Task: estimate the MGGAC result for a two-dimensional structure of CdI2-type CaI<sub>2</sub> (space group P-3m1) (4 layers).
Answer: electron band mass 0.65 m_e

Task: estimate the HSE06 hybrid DFT result for an Y<sub>2</sub>ScAlO<sub>6</sub>(010) slab (space group P2<sub>1</sub>/c) (5.5 Å film).
Answer: electron affinity 2.1 eV

Q: What does r2SCAN+rVV10 give for a Fr<sub>3</sub>FeF<sub>6</sub>(110) slab (space group Fm-3m) (13.5 Å film)?
A: The electron affinity is 3.0 eV.

Task: estimate the SOGGA result for a neutral vacancy on the Mo sublattice (next to 10 Si) in W<sub>2</sub>Mo<sub>2</sub>GeSi<sub>7</sub> (space group P4mm) (48-atom cell, from the pure elements) (remark: doubtful: it includes the strain energy of another functional's geometry).
Answer: defect formation energy 4.4 eV

Q: What does HSE06 hybrid DFT give for a neutral Sc vacancy (site 2 of 4) in YScN2 (space group R3m) (48-atom cell) (remark: doubtful: the moment doesn't fit the electron count, so bands are partly filled on this k-mesh)?
A: The calculated width of the largest electronic gap close to E<sub>F</sub> is 0.743 eV, the calculated E<sub>LUMO</sub> − E<sub>HOMO</sub> is 0.000 eV, the net spin magnetic moment per cell is 1.5 Bohr magnetons and the largest local magnetic moment (spin contribution) is 0.274 Bohr magnetons.

Task: estimate the HSE06+D3 result for Cu substituting for Ag in AgNCO (space group Cmcm) (25% Cu).
Answer: calculated width of the largest electronic gap close to E<sub>F</sub> 3.413 eV and calculated E<sub>LUMO</sub> − E<sub>HOMO</sub> 3.413 eV
Experiment gives undoped AgNCO (Cmcm) an optical gap of 4.0 eV (optical).

Q: What does DFT (PBEsol) give for Re substituting for Ni in ZrNi2Si2 (space group I4/mmm) (1 in 10)?
A: The electronic DOS in a window of about ±0.4 eV centered on the Fermi energy is 0.549 states/eV per atom.

Task: estimate the HSE06 hybrid DFT result for Pb<sub>4</sub>Se<sub>3</sub> (space group C2/m).
Answer: atomic volume 30 Å^3/atom

Task: estimate the PET-OMat-S (machine-learned potential) result for In4AlBP4As2 (space group P1).
Answer: Hill shear modulus 36.33 GPa, aggregate Young's modulus Y (VRH) 92.05 GPa, highest zone-center phonon frequency of the computed cell 583.2 1/cm, energy of mixing ΔE<sub>mix</sub> (reference states: In<sub>2</sub>BP<sub>2</sub>As and In<sub>2</sub>AlP<sub>2</sub>As, both in space group Cm) 1.006 meV/atom, Poisson's ratio from the Hill-averaged bulk and shear moduli 0.267 and Vickers hardness predicted by an empirical model 5.485 GPa

Task: estimate the HSE06 hybrid DFT result for Pt<sub>4</sub>NiCo<sub>5</sub> (space group Cmmm).
Answer: formation energy from the elements -0.4 eV per atom

Task: estimate the PET-MAD-S 1.6 (machine-learned potential) result for Rb<sub>2</sub>AuCl (space group R-3m) (remark: without LO-TO splitting).
Answer: highest-frequency Γ mode without LO–TO splitting 125 1/cm

Q: What does HSE06 hybrid DFT give for Ag on the Mg site in Sr<sub>4</sub>Mg<sub>3</sub> (space group Cmmm) (1 in 12)?
A: The electronic DOS in a window of about ±0.4 eV centered on the Fermi energy is 0.882 states/eV per atom.

Task: estimate the DFT-LDA result for a Ta<sub>2</sub>InSe<sub>2</sub>S<sub>2</sub>(100) slab (space group Imm2) (6.8 Å film).
Answer: electron affinity 4.6 eV

Q: What does DFT (PBEsol) give for Ca<sub>2</sub>AgGa<sub>5</sub> (space group Cmcm)?
A: The electronic DOS in a window of about ±0.4 eV centered on the Fermi energy is 0.316 states/eV per atom, the Hill shear modulus is 34.07 GPa, the aggregate Young's modulus Y (VRH) is 85.75 GPa, the Poisson's ratio from the Hill-averaged bulk and shear moduli is 0.259, the polycrystalline P-wave velocity is 4.346 km/s and the transverse sound velocity v<sub>t</sub> of the polycrystalline aggregate is 2.480 km/s.

Task: estimate the optB88-vdW result for S on the C site (next to 4 Nb and 2 V) in Nb<sub>4</sub>VC<sub>5</sub> (space group C2/m) (1 in 15).
Answer: electronic DOS in a window of about ±0.4 eV centered on the Fermi energy 0.423 states/eV per atom

Task: estimate the DFT (PBEsol) result for a TiNbAu(001) slab (space group P4/nmm) (9.2 Å film).
Answer: E<sub>vac</sub> − E<sub>F</sub> 4.7 eV

Q: What does vdW-DF3-opt1 give for Br on the Se site in Hf<sub>6</sub>CoSe<sub>2</sub> (space group P31m) (1 in 6)?
A: The electronic DOS in a window of about ±0.4 eV centered on the Fermi energy is 0.657 states/eV per atom.

Task: estimate the rev-vdW-DF2 result for a LaPt<sub>2</sub>ZnSi(100) slab (space group P4/nmm) (6.3 Å film) (remark: doubtful: it includes the strain energy of another functional's geometry).
Answer: surface energy σ 1.3 J m-2

Q: What does HISS give for the (010) surface of MgBe2Te3 (space group Cc) (12.6 Å film)?
A: The ionization potential is 6.1 eV.

Q: What does DFT (PBEsol) give for a neutral vacancy on the S sublattice (next to 3 Mn) in a sheet of TiMn<sub>2</sub>S<sub>6</sub> (27-atom cell)?
A: The E<sub>vac</sub> − E<sub>F</sub> is 5.6 eV.

Q: What does HSE06 hybrid DFT give for Fe on the Ga site in Ga<sub>2</sub>S<sub>2</sub>Te (space group I4<sub>1</sub>md) (1 in 16)?
A: The length of lattice vector a is 7.162 Å, the c lattice constant is 10.31 Å, the mean dopant–neighbour distance over the 4 closest atoms is 2.383 Å and the volume change per atom is 0.224 %.

Task: estimate the r2SCAN+rVV10 result for NiV2Se4 (space group C2/m) (remark: doubtful: it includes the strain energy of another functional's geometry).
Answer: formation energy from the elements -0.7 eV per atom

Task: estimate the PBEsol+D3(BJ) result for AgSb2Te4 (space group R-3m) (remark: doubtful: it includes the strain energy of another functional's geometry).
Answer: formation energy from the elements -0.1 eV per atom

Q: What does HSE06 hybrid DFT give for a LaFe<sub>2</sub>Si(11-20) slab (space group R3m) (3.9 Å film)?
A: The magnetic moment per atom is 1.3 μB/atom.